First-principles data

* CaMgCo2Al8 (Cmmm), -1% biaxial strain in the (001) plane: PET-OMat-S (machine-learned potential) volume 17.8 Å³/atom
* 10H-zinc sulphide (P63mc), -1.6% (10-10) biaxial strain: Stillinger-Weber (force field) volume 19.5 Å³/atom; vs expt.: unstrained ZnS (10-layer polytype, P63mc): volume 19.76 Å³/atom (diffraction)